DFT results

HfCl2 (P63/mmc); HSE; calculated band gap 1.33 eV
AgTaO3 (R-3c); HSEsol; calculated band gap 3.31 eV
FeNi6Cu (Fm-3m); r²SCAN; calculated band gap 0.00 eV
Cu$_{2}$GeMgO$_{4}$ (C2/m); HSE; calculated band gap 2.17 eV
CuN$_{3}$W$_{2}$ (P$\bar{3}$m1); HSE (remark: without spin-orbit coupling); calculated band gap 0.05 eV
defect chalcopyrite cadmium gallium telluride; DD-r²SCANH with spin-orbit coupling; calculated band gap 1.88 eV
TaZn$_{5}$ (Cmmm); r²SCAN; calculated band gap 0.00 eV
Mg$_{2}$NiO$_{3}$ (C2/m); r²SCAN+U; calculated band gap 4.11 eV
BeGeHf (P6$_{3}$/mmc); r²SCAN; calculated band gap 0.00 eV
Ir3GeTe (P4/nmm); r²SCAN+rVV10; calculated band gap 0.00 eV
Ag2GaBTe4 (I-4); r²SCAN; calculated band gap 1.12 eV
AgCuMg$_{2}$Sb$_{2}$ (I$\bar{4}$c2); HSE; calculated band gap 0.18 eV
Bi$_{2}$Mn$_{2}$Sr (P$\bar{3}$m1); HSE; calculated band gap 0.94 eV
ZnO (P63mc); DD-RSH-CAM with spin-orbit coupling; calculated band gap 3.81 eV; vs experiment: ZnO (hexagonal): band gap 3.3 eV (4 K, direct)
ditantalum pentoxide (C2); r²SCANh; calculated band gap 3.69 eV; vs experiment: Ta2O5 (phase not stated): band gap 3.9 eV
calcite-type aluminium orthoborate (R$\bar{3}$c); GW (G₀W₀@r²SCAN); calculated band gap 9.45 eV
CdGeSeTe (P3m1); DD-RSH-CAM with spin-orbit coupling; calculated band gap 1.06 eV
SrIrO3 (Cmcm); HSE; calculated band gap 0.76 eV; vs experiment: SrIrO3 (Pnma): band gap 0 eV (a metal, no gap)
MoSe$_{3}$TeW (Pmn2$_{1}$); HSE; calculated band gap 1.28 eV
K2(NO3)(N3) (P-421m); HSE; calculated band gap 3.40 eV
MoNb$_{2}$O$_{8}$ (P2$_{1}$/c); HSE; calculated band gap 1.44 eV
Bi$_{2}$F$_{9}$O$_{6}$Y$_{5}$ (Cm); HSE; calculated band gap 4.76 eV
InSI (Pnma); HSE; calculated band gap 2.20 eV
rocksaline MgMoN$_{2}$; HSE; calculated band gap 1.22 eV